First-principles data

We ran r2SCAN+rVV10 on a neutral Te vacancy in LiBa4BiTe3 (Pbcm) and found that its change in net magnetic moment per vacancy is 0.95 μB. We ran r2SCAN on Li4CaO (P4/nmm, tetragonal) and found that its crystallographic density Dx is 1.26 g/cm^3, its ΔE vs. competing phases is 40 meV per atom, its cohesive energy (E_coh) is 2.90 eV atom⁻¹ and its electronic DOS g(EF) is 0.32 per eV per atom. We ran r2SCAN on Ta2FeOsAl2 (Cmcm, orthorhombic) and found that its rms electron velocity at the Fermi level is 2.88 10⁵ m/s, its plasma frequency along the a axis is 2.56 eV, its plasma frequency along the b axis is 2.34 eV and its unscreened plasma frequency along c is 2.85 eV. We ran r2SCAN on FeNi5Ge3 (P6_3/mcm, hexagonal) and found that its shear modulus is 43 GPa and its E-modulus is 119 GPa. When the (21-30) surface of Bi2Se3 (P63mc) is calculated with r2SCAN+rVV10, the surface energy is 0.51 J/m². When a (1 1 0) slab of CaCuGe2O6 (C2/c, monoclinic) is calculated with r2SCAN+U+rVV10, the surface energy is 1.07 J/m². When Gd3ZrO5N (Cmc2_1, orthorhombic) is calculated with HSE06, the cell volume per atom is 14.5 Å3/atom. We ran r2SCAN on a (1 1 1) slab of Ti2IrBe (Fm-3m, cubic) and found that its work function Φ is 3.72 eV. When L12 LiAu3 is calculated with r2SCAN, the cell volume per atom is 16.3 Å3/atom. When LiAu3 (Pm-3m) is measured, the volume is 15.68 Å³/atom (diffraction). We ran r2SCAN on LaIrC2 (P4_1, tetragonal) and found that its crystallographic density Dx is 9.68 g/cm^3, its ΔE vs. competing phases is 12 meV per atom, its cohesive energy (E_coh) is 6.99 eV atom⁻¹ and its electronic DOS g(EF) is 0.15 per eV per atom. We ran r2SCAN on AgCd2GaS4 (Pmn2_1, orthorhombic) and found that its crystallographic density Dx is 4.70 g/cm^3, its ΔE vs. competing phases is -1 meV per atom and its cohesive energy (E_coh) is 3.17 eV atom⁻¹. Experiment gives it a density of 4.7557 g/cm³ (orthorhombic, X-ray density). We ran r2SCAN on Ce2Hf5N9 (C2/m) (remark: the magnetic order is undecided) and found that its maximum atomic magnetic moment μ_max is 0.19 μB, its μ_0M_s is 0.00 T, its modulus of the electron spin polarization P(EF) is 0.00 % and its energy advantage of parallel spin alignment over the best alternative arrangement is -1 meV per magnetic atom. When a (10-11) slab of La2RuIr3 (P-3m1, trigonal) is calculated with r2SCAN+rVV10, the work function Φ is 2.86 eV. We ran r2SCAN on Ge2MoN4 (P6_3/mmc, hexagonal) and found that its crystallographic density Dx is 6.15 g/cm^3, its ΔE vs. competing phases is -51 meV per atom and its cohesive energy (E_coh) is 5.00 eV atom⁻¹. We ran r2SCAN+rVV10 on rock-salt CdS (Fm-3m) and found that its magnetic moment per atom is 0.00 μB per atom. When Ni3GaSn2 (P6/mmm) is calculated with r2SCAN, the incompressibility is 131 GPa. We ran MS2 on Y2NiZn (Amm2, orthorhombic) and found that its formation energy is -0.31 eV atom⁻¹. When Dy15AsO24 (P1, triclinic) is calculated with r2SCAN, the self-trapped hole level depth is 2.38 eV and the self-trapping energy of the hole polaron is 1.12 eV. When Bi2Mg23Hg8Te31 (Pm) is calculated with HSEsol, the formation energy is -0.75 eV atom⁻¹. When Ba24MgZr5O36 (P-1, triclinic) is calculated with r2SCAN0, the cell volume per atom is 18.1 Å3/atom. We ran r2SCAN on Rb2Pt2CuAg (C2/m, monoclinic) and found that its calculated min. direct gap is 0.52 eV. When a (20-21) slab of LaNiZn (P-62m, hexagonal) (nonmagnetic calculation) is calculated with r2SCAN, the surface energy is 1.03 J/m². We ran r2SCAN on BeZrI6 (Cm, monoclinic) and found that its cell volume per atom is 41.1 Å3/atom. When CaPtSn (Pnma, orthorhombic) is calculated with r2SCAN, the cell volume per atom is 22.4 Å3/atom.